DFT (LDA) run on CdSe (F-43m, cubic), with the lattice vectors of CdS finished: bulk modulus B = 103 GPa; vs experimental value: unstrained CdSe (wurtzite, P63mc): bulk modulus = 53 GPa
DFT-PBEsol run on ZnWO4 (F-43m) finished: bulk modulus B = 67 GPa; vs experimental value: ZnWO4 (wolframite, P2/c): bulk modulus = 145 GPa
PET-MAD-S 1.6+D3(BJ) (machine-learned potential) run on Al5Sb4As (I-4, tetragonal) finished: bulk modulus B = 55 GPa
DFT-PBEsol run on SiGe (P3m1) finished: bulk modulus B = 82 GPa
MACE-MPA-0+D3(BJ) (machine-learned potential) run on Zr2PbBaO6 (Pmm2, orthorhombic) finished: bulk modulus B = 146 GPa
DFT-PBEsol run on GeSi3 (P-4m2) finished: bulk modulus B = 88 GPa
PET-OMAD-S (machine-learned potential) run on B3Al2NP4 (Cm, monoclinic) finished: bulk modulus B = 99 GPa
EAM (force field) run on Fe2Co3Ni (P3m1) finished: bulk modulus B = 150 GPa
DFT-r2SCAN run on Cu3Au-type CdPt3 finished: bulk modulus B = 212 GPa
PET-OMat-S+D3(BJ) (machine-learned potential) run on InSc2Y3N6 (P2/m, monoclinic) finished: bulk modulus B = 172 GPa
PET-OMat-S (machine-learned potential) run on HfRbCsI6 (F-43m, cubic) finished: bulk modulus B = 7 GPa
SevenNet-0 (machine-learned potential) run on InAgBa2O4 (P4/mmm, tetragonal) finished: bulk modulus B = 71 GPa
PET-OMat-S (machine-learned potential) run on HfSiC2 (P3m1, trigonal) finished: bulk modulus B = 164 GPa
PET-OMat-S+D3(BJ) (machine-learned potential) run on wurtzite InSb finished: bulk modulus B = 38 GPa; vs experimental value: InSb (zincblende, F-43m): bulk modulus = 47.4 GPa
PET-OMat-S (machine-learned potential) run on Sc3InN4 (P4/mmm, tetragonal), with the lattice vectors of YSc3N4 finished: bulk modulus B = 157 GPa
DFT-r2SCAN run on B2 OsTi (Pm-3m, cubic) finished: bulk modulus B = 268 GPa
PET-OMat-S (machine-learned potential) run on ZnCdS2 (P3m1, trigonal), with the lattice vectors of CdZnSe2 finished: bulk modulus B = 29 GPa
PET-OMat-S (machine-learned potential) run on WSiC2 (P3m1, trigonal) finished: bulk modulus B = 221 GPa
DFT-PBEsol run on CdZnTe2 (I-42d) finished: bulk modulus B = 46 GPa
rigid-ion Morse (force field) run on SnZn2GeO6 (R3, rhombohedral) finished: bulk modulus B = 210 GPa
PET-OMat-S (machine-learned potential) run on Ti4BNS2 (P-3m1) finished: bulk modulus B = 162 GPa
SevenNet-0 (machine-learned potential) run on ZrHfCo4Si4 (C2/m, monoclinic) finished: bulk modulus B = 174 GPa
PET-OMat-S (machine-learned potential) run on YMgNa3Se4 (P-43m, cubic) finished: bulk modulus B = 37 GPa
EAM (force field) run on Pd finished: bulk modulus B = 195 GPa; vs experimental value: bulk modulus = 180.8 GPa (fcc)
PET-OMat-S (machine-learned potential) run on SnGeTe2 (Pm, monoclinic) finished: bulk modulus B = 31 GPa
DFT (LDA) run on SnTl2Te3 (C2/m, monoclinic) finished: bulk modulus B = 28 GPa
EAM (force field) run on Mo3Ni (P2/m, monoclinic) finished: bulk modulus B = 187 GPa
DFT-PBEsol run on AlGaIn2O4 (P-3m1, trigonal) finished: bulk modulus B = 149 GPa
DFT-r2SCAN run on InN finished: bulk modulus B = 140 GPa; vs experimental value: bulk modulus = 125.5 GPa (powder, x-ray diffraction in a diamond-anvil cell)
SevenNet-0 (machine-learned potential) run on CrMo2Hf (P2/m, monoclinic) (remark: doubtful: it relaxed to a cell whose proportions differ from the given one's by over 8%) finished: bulk modulus B = 172 GPa
DFT-PBE run on Ga4P2AsSb (Amm2, orthorhombic), with the lattice vectors of In4P2AsSb finished: bulk modulus B = 17 GPa
GFN1-xTB (tight binding) run on Al4NP2As (R3m, rhombohedral) finished: bulk modulus B = 71 GPa